{"formula": "tetragonal copper manganese indium sulfide CuMn2InS4", "sg": "I-42m, #121", "case": "fixed CuMn2InSe4 cell", "xc": "r²SCAN", "remark": "without LO-TO splitting", "highest optical phonon frequency at Γ [cm⁻¹]": 262}
{"formula": "monoclinic Ta-Nb-Mo-W compound Ta2Nb4Mo5W", "sg": "Cm, #8", "xc": "r²SCAN", "near-Fermi-level density of states (DOS, window half-width ≈ 0.4 eV) [states/eV per atom]": 0.723, "Γ-point frequency of the computational cell's topmost phonon branch [cm⁻¹]": 266.0, "E_mix (ref. TaNb2Mo3 and TaNb2W3, both P2/m) [meV per atom]": -0.066}
{"formula": "rhombohedral ZnMgSSe", "sg": "R3m, #160", "case": "biaxial ε∥ = -1.5%, (10-10) plane", "xc": "TASK", "calculated minimum direct band gap [eV]": 3.190}
{"formula": "Sn3SSe5", "sg": "R3", "xc": "rVV10", "remark": "doubtful: the gap is so narrow that the bands may be inverted", "electron effective mass m* [m₀]": 0.27}
{"formula": "BaBi2S4", "sg": "R-3m", "xc": "rVV10", "average volume per atom [Å^3/atom]": 28.5}
{"formula": "TaWMo4", "sg": "Cmmm", "case": "-3% biaxial strain in the (010) plane, other dimensions held", "xc": "r²SCAN", "near-Fermi-level density of states (DOS, window half-width ≈ 0.2 eV) [states/eV per atom]": 0.439, "strain energy per atom [meV per atom]": 62.92, "half-trace of the in-plane stress tensor (compression negative) [GPa]": -22.57}
{"formula": "tetragonal Ag-Ti compound AgTi4", "sg": "I4/mmm, #139", "xc": "HSE", "remark": "without LO-TO splitting", "highest optical phonon frequency at Γ [cm⁻¹]": 272}
{"formula": "TaNi2Si2", "sg": "I4/mmm", "case": "on the lattice of HfNi2Si2", "xc": "HSEsol", "remark": "without LO-TO splitting", "highest optical phonon frequency at Γ [cm⁻¹]": 534}
{"formula": "monoclinic LiNaH4O2BrI", "sg": "Pm, #6", "xc": "r²SCAN+D3(BJ)-ATM", "direction-averaged optical dielectric constant": 2.799, "direction-averaged n(0)": 1.673}
{"formula": "monoclinic lithium mercury bromide LiHgBr3", "sg": "C2/m, #12", "case": "(001) biaxial strain, ε∥ = +1%, ε⊥ = 0", "xc": "sX-LDA", "calculated minimum direct band gap [eV]": 2.731}
{"formula": "GeSb2STe3", "sg": "R3m", "xc": "r²SCAN+rVV10", "remark": "doubtful: the gap is so narrow that the bands may be inverted", "electron effective mass m* [m₀]": 0.18}
{"formula": "cubic sodium lithium telluride NaLiTe", "sg": "F-43m, #216", "xc": "AM05", "calculated bandgap [eV]": 2.53}
{"formula": "BeZnSe2", "sg": "P3m1", "case": "-1.5% uniaxial strain along [0001]", "xc": "PET-MAD-S 1.6 (machine-learned potential)", "average volume per atom [Å^3/atom]": 19.8}
{"formula": "rhombohedral lutetium scandium oxide LuSc3O6", "sg": "R3, #146", "xc": "r²SCAN", "electron effective mass m* [m₀]": 1.99}
{"formula": "tetragonal ZnNa2SiSe4", "sg": "I-42m, #121", "xc": "r²SCAN+D3(BJ)", "average volume per atom [Å^3/atom]": 22.0}
{"formula": "orthorhombic La3PAs2", "sg": "Immm, #71", "xc": "DFT-LDA", "near-Fermi-level density of states (DOS, window half-width ≈ 0.2 eV) [states/eV per atom]": 0.102}
{"formula": "trigonal magnesium mercury zinc selenide MgHgZnSe3", "sg": "P3m1, #156", "xc": "GGA-PBEsol", "remark": "doubtful: the gap is so narrow that the bands may be inverted", "electron effective mass m* [m₀]": 0.04}
{"formula": "Pb4SSe2Te", "sg": "R3m", "xc": "PBE0", "calculated bandgap [eV]": 1.43}
{"formula": "cubic Hf-Rh-Ir-Sn compound HfRhIrSn", "sg": "F-43m, #216", "xc": "HISS", "near-Fermi-level density of states (DOS, window half-width ≈ 0.2 eV) [states/eV per atom]": 0.563, "mean carrier speed at the Fermi energy [10⁵ m/s]": 5.027}
{"formula": "tetragonal V-Cu compound V3Cu2", "sg": "I4/mmm, #139", "case": "6 GPa", "xc": "r²SCAN", "volume change [%]": -2.953}
{"formula": "cubic beryllium zinc telluride BeZn3Te4", "sg": "P-43m, #215", "case": "(111) biaxial strain, ε∥ = +1.5%, ε⊥ = 0", "xc": "TASK", "calculated minimum direct band gap [eV]": 2.914}
{"formula": "Cu2ZnSnSe4", "sg": "I-42m", "xc": "GGA-PBEsol", "formation enthalpy [eV/atom]": -0.36, "observed": "Cu2ZnSnSe4 (I-4): formation enthalpy -391.91 kJ/mol, or -0.50773 eV/atom (298 K, calorimetry from elements)"}
{"formula": "orthorhombic ferric vanadate", "sg": "F222, #22", "xc": "r²SCAN+rVV10", "average volume per atom [Å^3/atom]": 10.8, "observed": "FeVO4 (Cmcm): volume 11.86 Å³/atom (diffraction)"}
{"formula": "AgGaP2Se6", "sg": "C2", "xc": "HSE06+D3(BJ)", "formation enthalpy [eV/atom]": -0.28}